{"compound": "TaCo2Ga", "space_group": "Fm-3m", "system": "(110) surface, 8.3 Å film", "method": "PBEsol", "remark": "doubtful", "net magnetic moment [μB/atom]": 0.02}
{"compound": "SrGa5", "space_group": "P6/mmm", "system": "(11-20) surface, 6.8 Å film", "method": "r2SCAN+SOC", "work function [eV]": 3.55}
{"compound": "potassium rubidium cobalt fluoride (KRbCoF6)", "space_group": "F-43m", "method": "r2SCAN", "largest spin moment on one atom [μB]": 3.467, "energy of mixing from Rb2CoF6 and K2CoF6 in the Fm-3m structure [meV/atom]": 3.937}
{"compound": "Ti-Ru-Ga compound Ti2Ru3Ga", "space_group": "P4/mmm", "system": "V_Ti^0, 24-atom simulation cell, with respect to the elemental phases", "method": "r2SCAN", "formation energy [eV]": 5.32}
{"compound": "aluminum phosphide", "space_group": "P4_2/mnm", "system": "(001) facet, 15.6-Å-thick slab", "method": "r2SCAN", "theoretical smallest direct gap [eV]": 2.222, "measured": "bulk AlP (zincblende, F-43m): smallest direct gap = 3.63 eV (at zone centre, extrapolated to 0 K)"}
{"compound": "Ta2WN3", "space_group": "P3", "system": "Hf substituting for W, 1 in 6", "method": "r2SCAN", "remark": "doubtful", "substitution energy [eV]": -4.69}
{"compound": "ordered Cd0.6Hg0.4Se0.4Te0.6", "space_group": "Cm", "system": "V_Te^0 (next to 4 Cd), 30 atoms per supercell", "method": "r2SCAN", "mean outward shift of the defect site's first shell of neighbours [Å]": -0.326, "largest shift of a host atom [Å]": 1.485}
{"compound": "In8SeS7", "space_group": "R3m", "method": "evGW0@PBEsol", "theoretical band gap [eV]": 1.67}
{"compound": "Sc4PdGa3", "space_group": "P4/mmm", "system": "(110) surface, 11.7 Å film", "method": "PBEsol", "density of states within about 0.2 eV of the Fermi level [states/eV per atom]": 0.700}
{"compound": "ordered HfSb0.5As0.25P0.25", "system": "thin film exposing the (11-20) face, ~8 Å thick, outermost P replaced by B", "method": "vdW-DF3-opt2", "work function [eV]": 4.40}
{"compound": "zinc-blende gallium phosphide", "space_group": "F-43m", "system": "Ta_Ga, substitution level 1/16", "method": "WC", "theoretical widest gap near the Fermi level [eV]": 0.716, "theoretical gap between filled and empty levels [eV]": 0.135, "measured": "GaP (F-43m): band gap = 2.25 eV (p-type)"}
{"compound": "La-Au-Al compound La2AuAl7", "space_group": "P4mm", "system": "V_Au^0, 40-atom simulation cell, with respect to the elemental phases", "method": "optB88-vdW", "remark": "doubtful: it includes the strain energy of another functional's geometry", "formation energy [eV]": 1.96}
{"compound": "Y6BiSe5", "space_group": "C2/m", "system": "(010) surface, 6.1 Å film", "method": "HISS", "density of states within about 0.2 eV of the Fermi level [states/eV per atom]": 0.579}
{"compound": "potassium iron selenide (KFe2Se3)", "space_group": "Cmcm", "method": "HSE12", "density of states within about 0.4 eV of the Fermi level [states/eV per atom]": 0.282, "spin polarisation near the Fermi level [%]": 62.24, "largest spin moment on one atom [μB]": 2.939, "measured": "ordered moment = 2.1 μB (for Fe, 5 K, neutron powder diffraction)"}
{"compound": "strontium copper bismuth sulfide (SrCuBiS3)", "space_group": "P2_1/m", "method": "HSE06", "theoretical band gap [eV]": 1.91}
{"compound": "cubic calcium metasilicate perovskite", "space_group": "Pm-3m", "system": "Re_Si, substitution level 1/8", "method": "BLYP", "net spin moment of the cell [μB]": 3.001, "largest spin moment on one atom [μB]": 2.187}